Calculated properties

With PBEsol, we obtain for titanium monoaluminide (I41/amd) an atomic volume of 16 Å³/atom.
Calculations on H2CdO2 (P-3m1) (+1% equibiaxial strain in (0001)) with PBE+D3(BJ) yield a bulk modulus K of 47 GPa. In experiments on unstrained H2CdO2 (P-3m1), the bulk modulus is 37.6 GPa (powder, 300 K, X-ray diffraction in a diamond anvil cell).
With MACE-MPA-0 (machine-learned potential), we obtain for hcp elemental magnesium (P63/mmc) an atomic volume of 23 Å³/atom. Experiment gives it a volume of 23.24 Å³/atom (diffraction).
With PET-OMAD-S (machine-learned potential), we obtain for antifluorite dimagnesium plumbide (remark: without LO-TO splitting) a highest phonon wavenumber at q = 0 (without LO–TO splitting) of 199 cm⁻¹.
With LAK, we obtain for Nb (Im-3m) a near-Fermi-level density of states (DOS, window half-width ≈ 0.4 eV) of 1.400 states/eV per atom.
Calculations on ScAlN2 (R-3m) with PBEsol yield a modulus of rigidity (Hill average) of 160.2 GPa, an E_Hill of 390.9 GPa, a C11 of 474.7 GPa, a C12 of 127.6 GPa and a C13 of 95.23 GPa.
With PBE+D3(BJ), we obtain for NaCl-type lanthanum monosulphide (+2% equibiaxial strain in (001)) a near-Fermi-level density of states (DOS, window half-width ≈ 0.2 eV) of 0.596 states/eV per atom, a mean carrier speed at the Fermi energy of 6.657 10⁵ m/s, an E_strained − E_unstrained of 12.96 meV atom⁻¹ and an average in-plane stress (σxx + σyy)/2 (tensile > 0) of 4.152 GPa.
With PBEsol, we obtain for InAl3P4 (P-43m) a ΔHf of -0.5 eV atom⁻¹.